Simulation summary

When Ga3NSb2 [Pmm2] is calculated with TASK, the mean density of states in a window of roughly ±0.4 eV centred on EF is 0.112 states/eV per atom.

We ran r²SCAN+SOC on Na2InScSeS3 [Pm] and found that its directional harmonic mean hole mass ⟨1/mh*⟩⁻¹ is 0.559 m0.

We ran GGA-PBEsol on tetragonal BaAg₂Sn₂ [I4/mmm] (ε_biax = +1.5% in the (100) plane) and found that its mean density of states in a window of roughly ±0.2 eV centred on EF is 0.373 states/eV per atom, its E_strain is 4.207 meV atom⁻¹ and its average of the two in-plane principal stresses (tension taken as positive) is 1.683 GPa.

We ran GGA-PBEsol on BaTe [Pm-3m] (at 6 GPa) (remark: doubtful: two programs disagree under PBEsol) and found that its directionally averaged lattice thermal conductivity κL at 300 K is 5.189 W m-1 K-1 and its κl,avg (300 K, no isotope scattering) is 5.262 W m-1 K-1.

When CuAl2-type AgIn₂ is calculated with HSE (remark: without LO-TO splitting), the highest Γ-point phonon frequency is 175 cm⁻¹.

When As2Se3 [R-3m] (+2.4% biaxial strain in the (0001) plane) is calculated with r²SCAN+D3(BJ), the E_strain is 9.974 meV atom⁻¹ and the average of the two in-plane principal stresses (tension taken as positive) is 2.840 GPa.

We ran PBEsol+SOC on tetragonal Au₄Cr [I4/m] (remark: not the ground state) and found that its net magnetic moment μ is 0.75 μ_B/atom.

When TaNiGe [Pnma] is calculated with LDA, the enthalpy of formation is -0.51 eV/atom.

We ran GGA-PBEsol on tetragonal CaRuSi₂ [P4/mmm] and found that its enthalpy of formation is -0.45 eV/atom.

We ran PBEsol+DMFT on rhombohedral NiCr₂SnO₆ [R3] and found that its highest long-lived on-site d-electron moment in the paramagnetic (PM) phase is 2.932 μ_B and its maximum equal-time d-shell moment is 3.065 μ_B.

When rhombohedral SrVF₆ [R3̄m] (ε_biax = +1% in the (112̄0) plane) is calculated with GGA-PBEsol (remark: without LO-TO splitting), the highest Γ-point phonon frequency is 618 cm⁻¹.

When trigonal HfTi₂SnC₄ [P3m1] is calculated with BEEF-vdW, the enthalpy of formation is -0.03 eV/atom.

When trigonal RuCuNiAl₃ [P3m1] is calculated with HSE12s, the calculated electronic band gap is 0.00 eV.

We ran HSE on orthorhombic Ga₃AsS₂ [Immm] and found that its calculated electronic band gap is 0.00 eV.

We ran MACE-MPA-0 (machine-learned potential) on CaYSeS [R3m] (+3.6% shear strain between [0001] and [1-100]) (remark: without LO-TO splitting) and found that its highest Γ-point phonon frequency is 261 cm⁻¹.

When rhombohedral CdZn₄S₄Se [R3m] is calculated with vdW-DF3-opt2 (remark: doubtful: it includes the strain energy of another functional's geometry), the enthalpy of formation is -0.78 eV/atom.

We ran HSE on B2 PdAl [Pm3̄m] (ε_biax = +2.4% in the (001) plane) (remark: doubtful: the k-mesh, or the interpolation on it, may be too coarse) and found that its E_strain is 10.88 meV atom⁻¹ and its average of the two in-plane principal stresses (tension taken as positive) is 4.609 GPa.

We ran GGA-PBEsol on BaAl2AuZn [I4mm] and found that its mean density of states in a window of roughly ±0.2 eV centred on EF is 0.541 states/eV per atom, its Hill shear modulus is 30.43 GPa, its isotropic Young's modulus in the Voigt–Reuss–Hill (VRH) scheme is 78.57 GPa, its c11 is 107.8 GPa, its c12 is 29.72 GPa and its c13 is 50.83 GPa.

We ran PET-OMat-S (machine-learned potential) on orthorhombic HfWNb₂C₄ [Pmmm] (remark: without LO-TO splitting) and found that its highest Γ-point phonon frequency is 622 cm⁻¹.

When trigonal GaAlNP [P3m1] is calculated with PET-OMat-S (machine-learned potential), the cell volume per atom is 15.9 Å^3/atom.

Experimentally, ZnO (P63mc) has a highest zone-centre phonon of 552 cm⁻¹ (the silent B1 mode, at 10 K, by inelastic neutron scattering, on a single crystal). When rhombohedral zinc oxide (ZnO) [R3m] is calculated with LDA (remark: without LO-TO splitting), the highest Γ-point phonon frequency is 586 cm⁻¹.

We ran HISS+SOC on InGa4Sb5 [I-4] and found that its calculated electronic band gap is 0.68 eV.

When Pb4GeS3Se2 [I4mm] is calculated with HSE, the calculated minimum direct band gap is 1.017 eV.

When monoclinic Ac₂Lu₂Te₅S [Cm] (ε_biax = -2.4% in the (010) plane) is calculated with GGA-PBEsol, the cell volume per atom is 30.4 Å^3/atom.

We ran GGA-PBEsol on trigonal AgAl₅ [P3̄m1] and found that its calculated electronic band gap is 0.00 eV.

When TiCoCuAl [Pmmm] is calculated with GGA-PBEsol, the wavenumber of the lowest-lying optical phonon at the Brillouin zone centre (negative if imaginary) is 92.96 cm⁻¹, the electron-phonon interaction constant lambda is 0.498 and the electron mean free path (EMFP) at 300 K is 3.655 nm.

When gallium antimonide (GaSb) (ε_biax = +3% in the (110) plane) is calculated with r²SCAN+D4, the cell volume per atom is 29.8 Å^3/atom.

We ran HSE on tetragonal SrSnSe₂ [P4/mmm] and found that its calculated electronic band gap is 0.39 eV.

We ran r²SCAN on tetragonal InGa₂AlSb₄ [I4̄] and found that its enthalpy of formation is -0.24 eV/atom.

When Nb5V [C2/m] is calculated with SOGGA, the cell volume per atom is 16.7 Å^3/atom.

We ran WC on orthorhombic GaAl₃P₃As [Pmm2] and found that its cell volume per atom is 21.1 Å^3/atom.

We ran PET-OMAD-S (machine-learned potential) on hexagonal AgCu₂Ga [P6̄m2] and found that its c44 is 49.02 GPa, its νH is 0.334, its polycrystalline longitudinal sound velocity is 4.433 km/s, its polycrystalline transverse sound velocity is 2.214 km/s and its elastic Debye temperature θD is 308.6 K.